Simulation summary

Q: What does r²SCAN give for tetragonal LuPd₂Si₂ (#139)?
A: The calculated band gap is 0.0 eV.
When LuPd2Si2 (I4/mmm) is measured, the band gap is 0 eV (a metal, no gap).

Task: estimate the HSE result for orthorhombic K₂B₂Se₃O₁₀ (#62).
Answer: calculated band gap 5.7 eV

Task: estimate the HSE result for triclinic C₁₁H₁₁N₃O₄ (#2).
Answer: calculated band gap 2.9 eV

Q: What does HSE give for orthorhombic MnIn₂PuO₈ (#65)?
A: The calculated band gap is 1.9 eV.

Task: estimate the r²SCAN result for tetragonal NiGa₂ (#139).
Answer: calculated band gap 0.0 eV

Q: What does HSE give for hexagonal BaGeO₃ (#189)?
A: The calculated band gap is 5.0 eV.

Q: What does HSE give for monoclinic ordered K₀.₅Na₁.₅PaS₃ (#12)?
A: The calculated band gap is 2.0 eV.

Q: What does HSE give for orthorhombic Mg₂CrO₂(BO₃) (#55)?
A: The calculated band gap is 5.0 eV.

Q: What does HSE give for cubic Ni₅PdTe₈ (#216)?
A: The calculated band gap is 0.0 eV.

Q: What does HSE give for NaBaSeF (P4/nmm)?
A: The calculated band gap is 3.9 eV.

Task: estimate the HSE result for monoclinic SrNiSi (#14).
Answer: calculated band gap 0.0 eV

Q: What does HSE give for C17H12FN3OS2 (P-1)?
A: The calculated band gap is 3.8 eV.

Q: What does HSE give for rhombohedral BiCrF₆ (#148)?
A: The calculated band gap is 4.9 eV.

Task: estimate the HSE result for TlOsO3 (R-3).
Answer: calculated band gap 2.0 eV

Q: What does HSE give for orthorhombic Cs₃U₂O₇ (#63)?
A: The calculated band gap is 3.0 eV.

Q: What does HSE give for Rb6BaBr8 (Fm-3m)?
A: The calculated band gap is 5.7 eV.